First-principles data

At the DFT-LDA level, orthorhombic InAl3P4 (space group Pmm2) shows a calculated smallest direct gap of 1.428 eV.
According to SCAN+rVV10, trigonal TiSn3S4Se4 (space group P3m1) has a calculated smallest direct gap of 0.505 eV.
According to r2SCANh, monoclinic RbLiCdO2 (space group C2/m) ((001) biaxial strain, ε∥ = +3%, ε⊥ = 0) has a calculated smallest direct gap of 2.378 eV.
At the r²SCAN level, rhombohedral Na4BaP2 (space group R-3m) shows a calculated smallest direct gap of 1.455 eV.
According to PBE0-1/3+SOC, FrBiBr6 (space group R-3) (+2.25% biaxial strain in the (11-20) plane) has a calculated smallest direct gap of 2.559 eV.
According to rVV10, BrF5 (space group Cmc21) (at 4.5 GPa) has a calculated smallest direct gap of 2.804 eV.
According to B3PW91, Na4BaSb2 (space group R-3m) (on the lattice of Na4BaAs2) has a calculated smallest direct gap of 2.122 eV.
According to LMBJ, rhombohedral CdZn4Se5 (space group R3m) ((0001) biaxial strain, ε∥ = -2.25%, ε⊥ = 0) has a calculated smallest direct gap of 2.309 eV. Measurements on Cd0.2Zn0.8Se (alloy, zincblende, F-43m) find a band gap of 2.37 eV (film, 300 K, spectroscopic ellipsometry).
At the RS-DDH level, α-Bi2SeO5 (space group Aem2) (-1.6% biaxial strain in the (100) plane) shows a calculated smallest direct gap of 4.490 eV.
According to HSE, monoclinic Pb2MgSnSe4 (space group P2/m) has a calculated smallest direct gap of 0.234 eV.
At the HSE06+D3(BJ) level, monoclinic BiSbSTe2 (space group Cm) (ε_[010] = +1%, uniaxial) shows a calculated smallest direct gap of 0.746 eV.
According to HSE, Mg4SnSSe4 (space group R3m) has a calculated smallest direct gap of 2.047 eV and a hole mass (harmonic mean over directions) of 0.662 m_e.
According to GW (G0W0 from HSE06), monoclinic CsGaSe2 (space group C2/c) has a calculated smallest direct gap of 4.432 eV.
At the DD-RSH-CAM level, tetragonal CsCaSb (space group P4/nmm) shows a calculated smallest direct gap of 2.607 eV.
According to HSE06+D3(BJ), trigonal ZrSn2Se6 (space group P-3m1) has a calculated smallest direct gap of 1.481 eV, a hole mass (harmonic mean over directions) of 0.459 m_e, a shear modulus (Hill average) of 26.37 GPa, a Young's modulus (Hill average) of 65.28 GPa, an elastic constant C11 of 123.9 GPa and an elastic constant C12 of 30.22 GPa.
According to AM05, MgCd2Zn4O7 (space group Cm) has a calculated smallest direct gap of 0.704 eV.
At the MVS level, tetragonal Al5P2As3 (space group I-4m2) (6 GPa) shows a calculated smallest direct gap of 2.083 eV.
According to DFT-LDA, rhombohedral Sr2AgP (space group R-3m) has a calculated smallest direct gap of 0.469 eV.
At the HSE level, rhombohedral CsKPdH2 (space group R3m) shows a calculated smallest direct gap of 2.757 eV.
At the MN12-SX level, orthorhombic MgCd2S2Se (space group Imm2) shows a calculated smallest direct gap of 2.318 eV.
According to r2SCAN+D3(BJ), rhombohedral MgHfO3 (space group R-3) has a calculated smallest direct gap of 5.640 eV.
According to HISS, tetragonal Ba3SnO4 (space group I4/mmm) (remark: doubtful) has a calculated smallest direct gap of 0.643 eV.
At the HSE level, Zr2SnS6 (space group C2/m) shows a calculated smallest direct gap of 1.959 eV and a hole mass (harmonic mean over directions) of 0.883 m_e.
At the DD-RSH-CAM level, tetragonal MgAl2GeN4 (space group I-42m) shows a calculated smallest direct gap of 5.362 eV.
According to PBE0, tetragonal Al5P3As2 (space group I-4m2) has a calculated smallest direct gap of 3.037 eV.
According to GGA-PBEsol, orthorhombic Pb2HfTiO6 (space group Imm2) has a calculated smallest direct gap of 1.881 eV.
According to rMGGAC, MgZnO2 (space group Cmmm) (+1% biaxial strain in the (001) plane, other dimensions held) has a calculated smallest direct gap of 2.656 eV. When MgZnO2 (alloy, P63mc) is measured, the band gap is 4.5 eV (film).
At the GGA-PBEsol level, trigonal ZrGe2O6 (space group P-31m) shows a calculated smallest direct gap of 3.692 eV.
At the vdW-DF-C09 level, tetragonal CHN (space group I4mm) (at 1.5 GPa) shows a calculated smallest direct gap of 5.535 eV.
According to r²SCAN, orthorhombic Al3P2As (space group Imm2) has a calculated smallest direct gap of 1.921 eV.
At the PBEsol+U level, tetragonal Mg4CdS5 (space group I-4m2) shows a calculated smallest direct gap of 2.547 eV.
At the SOGGA11 level, orthorhombic Hg2ZnSeTe2 (space group Imm2) (ε_[100] = -2.4%, uniaxial) shows a calculated smallest direct gap of 0.292 eV.